Simulation summary

[SevenNet-l3i5 (machine-learned potential)] PtNi3Ge2Si2 (P4mm), -1% biaxial strain in the (001) plane: volume = 13.2 Å³ per atom
[EAM (force field)] rhombohedral Cu2AgCo (No. 166) (remark: without LO-TO splitting): ω_max(Γ) = 267 cm⁻¹
[PET-MAD-S 1.6 (machine-learned potential)] hexagonal Ga2SbBr (No. 187) (remark: doubtful: it includes the strain energy of another functional's geometry): formation energy from the elements = -0.15 eV per atom
[MACE-MPA-0+D3(BJ) (machine-learned potential)] monoclinic InCuBr2I2 (No. 10): arithmetic mean of the Voigt and Reuss shear moduli = 8.26 GPa, VRH Young's modulus = 21.33 GPa, Poisson's ratio (Voigt–Reuss–Hill average) = 0.292
[DFT (PBEsol)] tetragonal NaInO (No. 123), +1.2% (001) biaxial strain: out-of-plane strain normal to (001) = -0.235 %
[DFT (PBE)] GaSc5N6 (P-6m2) (remark: doubtful: it includes the strain energy of another functional's geometry): formation energy from the elements = -1.51 eV per atom
[DFT (PBE)] GdGa2AlO6 (Cm), at 3 GPa: volume = 12.4 Å³ per atom
[PET-OMat-S (machine-learned potential)] willemite-II Si3N4: volume = 9.8 Å³ per atom [experimental value: Si3N4 (P63/m): volume = 10.39 Å³/atom (150 K, diffraction)]
[DFT-LDA] TiSnS2Se2, sheet: electronic density of states near the Fermi level (within about 0.2 eV) = 0.158 states/eV per atom
[PET-OMat-S+D3(BJ) (machine-learned potential)] orthorhombic Al3LuLa2O9 (No. 65), at a pressure of 3 GPa: volume = 10.3 Å³ per atom
[DFT (PBE)] CaCu2P2 (I4/mmm): volume = 16.0 Å³ per atom
[rev-vdW-DF2] hexagonal HfCdRb2Se4 (No. 187), -0.75% (0001) biaxial strain: volume = 34.3 Å³ per atom
[HSE06@PBE] monoclinic ordered Ga0.25Al0.75N (No. 6): calculated VBM–CBM gap = 4.90 eV [experimental value: Ga0.25Al0.75N (alloy, P63mc): band gap = 5.2 eV (film, doped, 295 K, photoluminescence)]
[SCAN] trigonal SrGeCO (No. 156): directional harmonic mean hole mass ⟨1/mh*⟩⁻¹ = 1.849 m_0
[CHGNet 0.3.0+D3(BJ) (machine-learned potential)] CaH2O2 (P-3m1), +4.5% biaxial strain in the (0001) plane: volume = 11.1 Å³ per atom [experimental value: unstrained CaH2O2 (P-3m1): volume = 10.96 Å³/atom (298 K, diffraction)]
[DFT (PBEsol)] orthorhombic TiHfSn2O6 (No. 38): lowest q = 0 optical phonon frequency ν_opt (minus sign if imaginary) = -99.59 cm⁻¹, mean clamped-ion dielectric constant = 6.727, polarization-averaged long-wavelength refractive index = 2.594
[r2SCAN meta-GGA] trigonal PtMo2TiS8 (No. 156), +2% (0001) biaxial strain: electronic density of states near the Fermi level (within about 0.4 eV) = 0.288 states/eV per atom
[HSE06@PBE] trigonal ordered HfS1.75Se0.25 (No. 156), (0001)-plane biaxial strain: -2.25%, cell clamped out of plane: calculated Eg^dir = 1.509 eV
[optB88-vdW] low-temperature phase MnBi (P63/mmc): volume = 22.9 Å³ per atom [experimental value: volume = 24.50 Å³/atom (diffraction)]
[DFT (PBEsol)] orthorhombic AgW (No. 65): calculated VBM–CBM gap = 0.00 eV
[DFT (PBE)] orthorhombic Ti2PbSrO6 (No. 44) (remark: doubtful): directional harmonic mean hole mass ⟨1/mh*⟩⁻¹ = 1.027 m_0
[SevenNet-l3i5 (machine-learned potential)] rhombohedral ordered In0.5Al0.5P (No. 160): volume = 23.5 Å³ per atom
[DFT (PBEsol)] Sb2TaNbTe8, freestanding sheet: electronic density of states near the Fermi level (within about 0.2 eV) = 0.588 states/eV per atom
[DFT (PBEsol)] Cd2HgH6 (Immm): volume = 11.2 Å³ per atom